Computed values

Crystal & Space group & experiment & Functional & Result \\
\hline
α′-NaV$_2$O$_5$ & - & optical gap 0.9 eV (single crystal, 300 K, ellipsometry) & r2SCAN & computed E$_g$^dir 0.89 eV \\
orthorhombic hafnium carbodiimide & Pbcn & - & HSE06 & computed E$_g$^dir 3.85 eV; computed band gap in the presence of spin-orbit coupling 3.86 eV \\
rhombohedral Zr$_2$SeS$_3$ & R$\bar{3}$m & - & HSE06 & computed E$_g$^dir 0.88 eV \\
monoclinic Cu$_2$Ta$_4$O$_{11}$ & C2/c & - & HSE06 & computed E$_g$^dir 2.97 eV; computed band gap in the presence of spin-orbit coupling 2.66 eV; calculated density 8.18 g/cm3; energy relative to competing phases 22 meV per atom \\
monoclinic CuZnSc$_2$GaO$_6$ & P2$_1$/m & - & HSE06 & computed E$_g$^dir 3.16 eV \\
orthorhombic Rb$_2$BeH$_4$ & Pnma & - & r2SCANh & computed E$_g$^dir 5.86 eV; computed band gap in the presence of spin-orbit coupling 5.82 eV; calculated density 2.64 g/cm3 \\
monoclinic BeAs$_2$O$_6$ & C2 & - & HSE06 & computed E$_g$^dir 5.37 eV; computed band gap in the presence of spin-orbit coupling 5.33 eV; calculated density 3.78 g/cm3; energy relative to competing phases -9 meV per atom \\
rhombohedral KAsS$_2$ & R$\bar{3}$ & - & HSE06 & computed E$_g$^dir 2.67 eV \\